According to DFT-r2SCAN, Ca₂Ir₂GaGe₃ (calcium iridium gallium germanide) in Cm has a volume of 19 Å³/atom.
According to r2SCAN+rVV10, Rb₃Bi₂InS₆ (rubidium bismuth indium sulfide) in C2/m has a volume of 27 Å³/atom.
At the DFT-r2SCAN level, MgAg₂Ga₂ intermetallic in C2/m shows a volume of 18 Å³/atom.
At the r2SCAN+rVV10 level, RaCrS₂ (radium chromium sulfide) in P4/nmm shows a volume of 25 Å³/atom.
At the DFT-r2SCAN level, SrLa₅In₆ intermetallic in Immm shows a volume of 31 Å³/atom.
At the DFT-r2SCAN level, La5Cu19P12 in P-62m shows a volume of 15 Å³/atom.
According to DFT-r2SCAN, CaIrGaAl intermetallic in Cmc2₁ has a volume of 20 Å³/atom.
According to DFT-r2SCAN, CaAg₈Zn₂ intermetallic in C2/m has a volume of 18 Å³/atom.
According to DFT-r2SCAN, Ti₈PdAg₃ intermetallic in P4/mmm has a volume of 17 Å³/atom.
At the DFT-r2SCAN level, CaPdAl intermetallic in Pnma shows a volume of 20 Å³/atom.
According to DFT-r2SCAN, Ca₂Cu₄ZnGa₃ intermetallic in P4̄m2 has a volume of 17 Å³/atom.
According to r2SCAN+rVV10, Fr₂NaLuI₆ (francium sodium lutetium iodide) in Fm3̄m has a volume of 44 Å³/atom.
According to r2SCAN+rVV10, C₁₂H₁₈Au₂CuN₆ in P2₁ has a volume of 10 Å³/atom.
At the DFT-r2SCAN level, Ta4GaC2As in P-6m2 shows a volume of 14 Å³/atom.
According to r2SCAN+rVV10, CsLiI2 in Cmc21 has a volume of 39 Å³/atom.
At the DFT-r2SCAN level, Sc₄Pt₃Cu intermetallic in R3̄m shows a volume of 18 Å³/atom.
According to r2SCAN+rVV10, Rb₂NdPuTe₄ (rubidium neodymium plutonium telluride) in P2/m has a volume of 39 Å³/atom.
According to r2SCAN+rVV10, RbAgSe3 in C2/c has a volume of 29 Å³/atom.
According to DFT-r2SCAN, LaNi₂BiSb (lanthanum nickel bismuth antimonide) in P4/nmm has a volume of 21 Å³/atom.
At the DFT-r2SCAN level, As₂O₇RbSc in P2₁/c shows a volume of 16 Å³/atom. Experiment gives it a volume of 15.93 Å³/atom (293 K, diffraction).
According to DFT-r2SCAN, ordered SrPt₃Ge₀.₅Si₀.₅ in C2/m has a volume of 21 Å³/atom.
At the DFT-r2SCAN level, Y₃Pt₂Si₃ (yttrium platinum silicide) in Cmcm shows a volume of 20 Å³/atom.
At the DFT-r2SCAN level, YO (yttrium(II) oxide) in Fddd shows a volume of 20 Å³/atom.
At the DFT-r2SCAN level, La3IrGa in C2/m shows a volume of 29 Å³/atom.